Task: estimate the PET-OMat-S (machine-learned potential) result for Sn2Ge5Si5 in P3m1.
Answer: incompressibility 61 GPa

Q: What does r²SCAN+rVV10 give for Ta3WSe8 in Imm2?
A: The calculated band gap Eg is 0.0 eV.

Task: estimate the WC result for Cs2SnI6 in Fm-3m (-3% biaxial strain in the (001) plane).
Answer: wavenumber of the lowest-lying optical phonon at the Brillouin zone centre (negative if imaginary) -27.51 cm-1

Q: What does DFT (PBE) give for In3P2As in Imm2 (+4.5% uniaxial strain along [100]) (remark: doubtful: the gap is so narrow that the bands may be crossed or inverted)?
A: The calculated minimum vertical band gap is 0.098 eV.

Q: What does DFT (PBE) give for V6PtSi in Pm-3 (-1.5% biaxial strain in the (001) plane)?
A: The elastic strain energy is 7.559 meV/atom and the mean in-plane stress σ∥ (positive = tensile) is -6.152 GPa.

Task: estimate the DFT (LDA) result for Pt3Pd4NiSi8 in Pm (at 12 GPa).
Answer: average DOS within approximately ±0.4 eV of the Fermi level 0.244 states/eV per atom

Task: estimate the DFT (PBE) result for Ge3SSeTe in P3m1 (-2.25% biaxial strain in the (11-20) plane).
Answer: elastic strain energy 6.201 meV/atom and mean in-plane stress σ∥ (positive = tensile) -1.949 GPa

Q: What does DFT (PBE) give for TmVO4 in I4_1/amd (-1% uniaxial strain along [110])?
A: The unit cell dimension a is 7.145 Å, the lattice parameter c is 6.294 Å, the mass per unit volume is 5.869 g/cc, the mean distance to the closest neighbouring atom is 1.818 Å, the shortest O nearest-neighbour distance is 1.722 Å and the distance from O to its farthest first-shell neighbor is 1.722 Å.
Experiment gives unstrained TmVO4 (I41/amd) a = 7.068, c = 6.259 Å (powder).

Q: What does DFT (r2SCAN) give for Pb3ZrTi2O9 in Pmm2 (+2% biaxial strain in the (100) plane, other dimensions held)?
A: The mean distance to the closest neighbouring atom is 2.029 Å, the shortest Pb nearest-neighbour distance is 2.483 Å and the distance from Pb to its farthest first-shell neighbor is 2.951 Å.

Task: estimate the DFT (PBE) result for RuAg in Cmmm.
Answer: net magnetic moment μ 0.3 μ_B/atom

Q: What does DFT (PBEsol) give for MgZrRuSn in F-43m?
A: The formation energy per atom is -0.2 eV per atom.

Q: What does AM05 give for 2H-CuInO2 (+2% uniaxial strain along [0001]) (remark: doubtful)?
A: The uniaxial tensile stress (negative in compression) is 4.866 GPa.

Task: estimate the PBE+D3(BJ) result for PbHgSeTe in P63mc (+0.8% biaxial strain in the (0001) plane).
Answer: unit cell dimension a 4.431 Å, lattice parameter c 16.68 Å, mass per unit volume 7.194 g/cc, mean distance to the closest neighbouring atom 2.818 Å, shortest Se nearest-neighbour distance 2.616 Å and distance from Se to its farthest first-shell neighbor 2.616 Å

Task: estimate the DFT (PBEsol) result for ZnSnO2 in Pm (on the lattice of CdSnO2).
Answer: calculated band gap Eg 0.8 eV

Q: What does DFT (PBE) give for Ti4CoNi in F-43m?
A: The atomic volume is 15 Å^3/atom.

Q: What does DFT (PBEsol) give for BiCrO3 in R32?
A: The wavenumber of the lowest-lying optical phonon at the Brillouin zone centre (negative if imaginary) is 80.49 cm-1.